First-principles data

With SevenNet-l3i5 (machine-learned potential), we obtain for MAX-phase Ta2GaC (-2.4% biaxial strain in the (0001) plane) an energy difference ΔE with respect to the unstrained lattice of 12.02 meV per atom and a mean in-plane stress (negative in compression) of -5.617 GPa. With sX-LDA, we obtain for RuSn (Pm-3m) an average volume per atom of 16.0 Å^3/atom. Calculations on TaCdI4 (C2/m) with DFT (LDA) yield a mean density of states in a window of roughly ±0.2 eV centred on EF of 0.622 states/eV per atom. Calculations on BaBeSiO4 (Cm) with DFT-HSE06 yield a theoretical band-gap energy of 6.32 eV. With DFT-PBEsol, we obtain for HfAu4 (I4/m) (+1% uniaxial strain along [001], other dimensions held) a mean density of states in a window of roughly ±0.2 eV centred on EF of 0.295 states/eV per atom, an energy difference ΔE with respect to the unstrained lattice of 1.109 meV per atom and a σ_uniaxial (tensile > 0) of 2.025 GPa. Calculations on AlN (P42/mnm) with DFT-r2SCAN yield a length of lattice vector a of 5.282 Å, a unit-cell parameter c of 3.098 Å, a density ρ of 3.150 g/cc and a mean nearest-neighbour distance of 1.862 Å. Experimentally, AlN (wurtzite, P63mc) has a density of 3.26 g/cm³ (300 K). Calculations on SrCo3Ga2 (P6/mmm) with PET-OMat-S (machine-learned potential) yield a formation energy per atom of -0.14 eV atom⁻¹. Calculations on ordered Bi2Se0.5Te2.5 (R-3m) (-0.8% uniaxial strain along [1-100]) with GFN1-xTB (tight binding) yield an average volume per atom of 29.3 Å^3/atom. With PET-OMAD-S (machine-learned potential), we obtain for B19 MoRh a bulk modulus of 248 GPa. Calculations on MgScNO (P4/mmm) with PET-OMat-S+D3(BJ) (machine-learned potential) yield an average volume per atom of 10.5 Å^3/atom. With DFT-PBEsol, we obtain for TlCuHfSe3 (Cmcm) (remark: without LO-TO splitting) a top zone-centre optical mode of 213 cm-1. With AM05, we obtain for Ca2HgF6 (Immm) a conduction-band effective mass of 0.70 m_0. Calculations on Mg4BeCdTe6 (Cm) with DFT-HSE06 (remark: doubtful: it includes the strain energy of another functional's geometry) yield an alloy formation enthalpy from the P31m parent compounds Be5CdTe6 and Mg5CdTe6 of 16.01 meV per atom. With DFT-PBEsol, we obtain for RbAuF6 (R-3m) a bulk modulus of 14 GPa. With PBEsol+U, we obtain for MgCd2O3 (P-3m1) an average volume per atom of 11.8 Å^3/atom. With MACE-MPA-0+D3(BJ) (machine-learned potential), we obtain for ordered Cd0.2Mg0.8S0.4Se0.6 (R3m) an average volume per atom of 25.2 Å^3/atom. With DFT-HSE06, we obtain for infinite-layer SrCuO2 (+0.8% biaxial strain in the (001) plane) a theoretical band-gap energy of 0.00 eV. In experiments on SrCuO2 (Cmcm), the optical gap is 1.42 eV (roughly, for light polarised along the Cu–O chains, at 300 K, by optical absorption and photoreflectance, on a single crystal). With vdW-DF3-opt1, we obtain for LaRh2Zn3 (P6/mmm) (+2% uniaxial strain along [1-100], other dimensions held) a mean density of states in a window of roughly ±0.2 eV centred on EF of 0.493 states/eV per atom. With vdW-DF2, we obtain for V2ZnPd5 (I4/mmm) an average volume per atom of 16.2 Å^3/atom. Calculations on NaCuF6 (R-3m) (at 1.5 GPa) with DFT-PBEsol yield a min. optical phonon freq. at Γ (imag. as negative) of -64.98 cm-1. With DFT-PBEsol, we obtain for TaTiSi2C4 (P3m1) a min. optical phonon freq. at Γ (imag. as negative) of 71.50 cm-1. Calculations on ordered GaP0.25As0.25Sb0.5 (P3m1) with DFT-HSE06 yield an average volume per atom of 25.1 Å^3/atom. Calculations on ordered In0.4Al0.6N (R3m) (at 15 GPa) with DSH+SOC yield a theoretical direct band gap of 2.746 eV. Calculations on CaNiPt2Al2 (Cmmm) with DFT-HSE06 yield an average volume per atom of 16.6 Å^3/atom.